Calculated properties

We ran hybrid DFT (HSE06) on a neutral bismuth vacancy (V_Bi) (site 2 of 2) in monoclinic Ag2BiO3 (Pc) (24-atom cell) and found that its theoretical widest band gap in the vicinity of the Fermi level is 1.518 eV, its theoretical highest occupied to lowest unoccupied eigenvalue gap is 0.227 eV, its total magnetization of the cell is 1 μ_B and its maximum site-projected spin moment is 0.237 μ_B. In experiments on Ag2BiO3 (Pnn2), the optical gap is 1.25 eV (roughly, at an unstated temperature, by spectroscopic ellipsometry, on a polycrystal).